{"formula": "fergusonite YNbO₄", "case": "Si_O defect (4-fold site), 1/16 substitution", "xc": "HSE06 hybrid DFT", "theoretical largest gap near EF [eV]": 2.515, "theoretical energy separation between the highest filled and lowest empty states [eV]": 1.416, "experiment": "undoped YNbO4 (monoclinic fergusonite, C2/c): band gap = 4.56 eV (powder, 300 K, diffuse reflectance)"}
{"formula": "ordered Ta₀.₇₅Nb₀.₂₅Mo", "sg": "P4/mmm, #123", "case": "Zr_Ta defect (site 3 of 3), 1/12 substitution", "xc": "r2SCAN+SOC", "D(E) averaged from about 0.4 eV below to about 0.4 eV above EF [states/eV per atom]": 0.758}
{"formula": "TaS₂H", "sg": "R3m, #160", "xc": "MACE-MPA-0+D3(BJ) (machine-learned potential)", "elastic stiffness coefficient c44 [GPa]": 8.03, "Poisson's ratio from the Hill-averaged bulk and shear moduli": 0.248}
{"formula": "Si₅C₃", "sg": "P3m1, #156", "xc": "r2SCAN meta-GGA", "D(E) averaged from about 0.4 eV below to about 0.4 eV above EF [states/eV per atom]": 0.188}